With PET-MAD-S 1.6 (machine-learned potential), we obtain for Ni$_2$PdPtSi$_4$ (No. 6) a mean atomic volume of 13.5 Å³ per atom.

With DFT (r2SCAN), we obtain for Ti$_2$WHfO$_8$ (No. 47) (remark: doubtful) an electronic density of states near the Fermi level (within about 0.4 eV) of 0.410 states/eV per atom.

With r2SCAN+rVV10, we obtain for PbAs$_2$O$_2$Te$_2$ (No. 166) (remark: without LO-TO splitting) an ω$_{max}$(Γ) of 347 cm^-1.

Calculations on MnPt (No. 123) with DFT-PBE (remark: doubtful: the run may have ended in a false, metastable or unconverged electronic or spin state) yield an electronic density of states near the Fermi level (within about 0.4 eV) of 0.572 states/eV per atom and a highest spin moment of any atom of 3.510 Bohr magnetons. In experiments on it, the ordered moment is 4.3 μB (powder, for Mn, 295 K, neutron diffraction).

With r2SCAN+D3(BJ), we obtain for Mo$_2$W$_2$Se$_3$Te$_5$ (No. 6) a distance from molybdenum to the closest atom in its first coordination shell of 2.526 Å and a maximum distance from Mo to its first-shell neighbors of 2.859 Å.

With DFT-PBE, we obtain for Nb (Im-3m) an average nearest-neighbor distance ⟨d$_{NN}$⟩ of 2.864 Å, a lattice parameter a of 3.307 Å and an average Nb-site bond length (8 nearest neighbors) of 2.864 Å. When it is measured, a = 3.307 Å (bcc).

With DFT-PBE, we obtain for a freestanding sheet of NbCrTe$_4$ (isotropic in-plane strain of +1%) a magnetic moment of 0.42 μB per atom.

Calculations on Al$_4$SbPAs$_2$ (No. 6) (under uniaxial strain of +0.75% in the [001] direction) with HSE06@PBE yield a computed band gap of 1.20 eV.

Calculations on Li$_2$Ca (No. 139) with PET-OMat-S (machine-learned potential) yield a formation energy from the elements of 0.01 eV atom⁻¹. Measurements on Li2Ca (P63/mmc) find a formation enthalpy of -8.1 kJ/mol, or -0.028 eV per atom (by solution calorimetry).

Calculations on B2 ScMg (under uniaxial strain of -2% in the [110] direction) with DFT-PBEsol yield a mean atomic volume of 22.5 Å³ per atom.

Calculations on Cu$_3$Se$_2$Te (No. 156) ((0001) biaxial strain, ε = +2%) with DFT-PBEsol yield an electronic density of states near the Fermi level (within about 0.4 eV) of 0.351 states/eV per atom, a strain energy of 6.384 meV/atom and an average in-plane stress (tensile positive) of 2.560 GPa.

Calculations on AlCuPt (No. 107) (under 9 GPa pressure) with PET-OMat-S (machine-learned potential) yield a mean atomic volume of 13.1 Å³ per atom.